First-principles data

ordered GeSe₀.₅S₀.₅ (Pmn2₁, #31); HSE06 hybrid DFT; calculated bandgap: 1.5 eV [experimental value: GeSe0.5S0.5 (alloy, Pnma): band gap 1.28 eV (optical absorption)]